Computed values

compound	space group	system	experiment	theory	remark	V/N [Å³/atom]
L12 Pt3In	Pm-3m	-	volume 15.86 Å³/atom (diffraction)	HISS	-	15.9
AgInAt4	I-4	-	-	GGA-PBEsol	-	42.4
cubic Ti$_4$N	Pm$\bar{3}$m	-	-	GGA-PBEsol	-	14.0
rhombohedral KLiTlSb	R3m	-	-	r²SCAN	-	32.4
ErFe₂Si₂	I4/mmm	(001)-plane biaxial strain: +2%	-	r²SCAN	doubtful	14.9
CdSnGeZnO4	Pm	-	-	MACE-MPA-0 (machine-learned potential)	-	16.2
C15 ZrCo$_2$	Fd$\bar{3}$m	+0.8% uniaxial strain along [001]	unstrained ZrCo2 (Fd-3m): volume 13.89 Å³/atom (diffraction)	SevenNet-0 (machine-learned potential)	-	13.9
tetragonal Y$_2$SbO$_2$	I4/mmm	-	-	MACE-MPA-0 (machine-learned potential)	-	19.9